Calculated properties

PBEsol run on A-type Y2O3 (P-3m1, trigonal) finished: average volume per atom = 13.3 A^3/atom [expt.: Y2O3 (Ia-3): volume 14.87 Å³/atom (diffraction)]
SevenNet-l3i5 (machine-learned potential) run on cubic Ag2Cu3Se4 (P-43m, cubic), under biaxial strain of +1.6% in the (001) plane finished: average volume per atom = 22.2 A^3/atom
rev-vdW-DF2 run on rhombohedral Ge2BiSbS5 (R3m, rhombohedral) finished: average volume per atom = 23.4 A^3/atom
r2SCAN run on CaHf2O5 (Cmcm) finished: average volume per atom = 14.4 A^3/atom
PBEsol run on thortveitite-type In2Si2O7, under biaxial strain of -1% in the (001) plane finished: average volume per atom = 11.9 A^3/atom [expt.: unstrained In2Si2O7 (C2/m): volume 11.89 Å³/atom (300 K, diffraction)]
MACE-MPA-0 (machine-learned potential) run on hexagonal Mn3Fe3Sn2 (P-6m2, hexagonal), under biaxial strain of -1.5% in the (0001) plane finished: average volume per atom = 14.0 A^3/atom
SevenNet-l3i5 (machine-learned potential) run on rock-salt CeP finished: average volume per atom = 24.4 A^3/atom [expt.: volume 25.63 Å³/atom (diffraction)]
MACE-MPA-0 (machine-learned potential) run on hexagonal LiScO2 (P-6m2, hexagonal) finished: average volume per atom = 11.8 A^3/atom
SevenNet-l3i5 (machine-learned potential) run on HfO2 (Pca21) finished: average volume per atom = 11.3 A^3/atom [expt.: HfO2 (P21/c): volume 11.53 Å³/atom (diffraction)]
PBEsol run on tetragonal Sr2NbRuO6 (P4/mcc, tetragonal) finished: average volume per atom = 12.4 A^3/atom
PBE run on orthorhombic CuAsF4 (Cmmm, orthorhombic), 3 GPa finished: average volume per atom = 13.7 A^3/atom
r²SCAN+rVV10 run on monoclinic Sc4AlN5 (C2/m, monoclinic) finished: average volume per atom = 10.7 A^3/atom
r2SCAN run on thortveitite-type Zn2P2O7 finished: average volume per atom = 10.7 A^3/atom [expt.: Zn2P2O7 (C2/c): volume 10.96 Å³/atom (diffraction)]
EAM (force field) run on monoclinic Pt2AgCu3 (Pm, monoclinic) finished: average volume per atom = 13.5 A^3/atom
MACE-MPA-0 (machine-learned potential) run on cubic TiMo (Pm-3m, cubic) finished: average volume per atom = 15.9 A^3/atom
vdW-DF-cx run on body-centered cubic Nb, 6 GPa finished: average volume per atom = 17.0 A^3/atom [expt.: Nb (Im-3m) at ambient pressure: volume 18.07 Å³/atom (diffraction)]
PBEsol run on trigonal Ag3Cu4Al3 (P3m1, trigonal), under biaxial strain of +1.5% in the (0001) plane finished: average volume per atom = 14.4 A^3/atom
MACE-MPA-0 (machine-learned potential) run on orthorhombic CoFe2 (Fmmm, orthorhombic), under biaxial strain of -1% in the (001) plane finished: average volume per atom = 11.6 A^3/atom
EAM (force field) run on Pt3NiAl4 (R3), +0.5% biaxial strain in the (0001) plane finished: average volume per atom = 14.9 A^3/atom
PBE run on rhombohedral PdAu (R-3m, rhombohedral), under biaxial strain of -1% in the (10-10) plane finished: average volume per atom = 16.6 A^3/atom
PW91 run on cubic Li3Au (Fm-3m, cubic) finished: average volume per atom = 15.7 A^3/atom [expt.: volume 15.64 Å³/atom (diffraction)]
r2SCAN run on face-centered cubic Au finished: average volume per atom = 17.5 A^3/atom [expt.: volume 16.88 Å³/atom (293 K, diffraction)]
PET-OMAD-S (machine-learned potential) run on La3Ge2N3O4 (Immm) finished: average volume per atom = 12.6 A^3/atom
PBE+U run on orthorhombic BaNi2Nb2O9 (Cmc2_1, orthorhombic) finished: average volume per atom = 13.6 A^3/atom